Simulation summary

RuAl2 intermetallic (Pnma) was studied in r2SCAN meta-GGA, where its transverse wave speed cT in a polycrystalline solid equals 3.906 km s⁻¹ and its Debye temperature from elastic constants equals 539.3 K. Measurements on RuAl2 (orthorhombic TiSi2 type, Fddd) find a Debye temperature of 520 K (ceramic, from elastic constants, ultrasonic pulse echo).
the chromium boride Cr3B4 (Immm) (pressurized to 4 GPa) was studied in r2SCAN meta-GGA, where its longest B bond length in the first coordination shell equals 1.743 Å and its ΔV/V equals -1.206 %.
Within r2SCAN+D3(BJ), xenon (Fmmm) is found to have a cell volume per atom of 68 Å^3/atom.
Within PBEsol+D3(BJ), LaSO (Cmce) (-3.6% biaxial strain in the (010) plane) is found to have a strain energy of 28.03 meV per atom and a direction-averaged in-plane stress σip (positive for tension) of -7.011 GPa.
Within PET-OMAD-S (machine-learned potential), SnGePb4 (P3m1) is found to have a cell volume per atom of 37 Å^3/atom.
Within DFT (PBEsol), Ru4IrNiAl6 intermetallic (P4mm) is found to have a cell volume per atom of 13 Å^3/atom.
Within DFT (PBEsol), the manganese cobalt zinc carbide Mn2CoZnC (P4/mmm) is found to have a net spin moment of 1.0 μB/atom.
Au2CuGa intermetallic (P4/mmm) was studied in DFT (PBEsol), where its Debye temperature from elastic constants equals 170.9 K.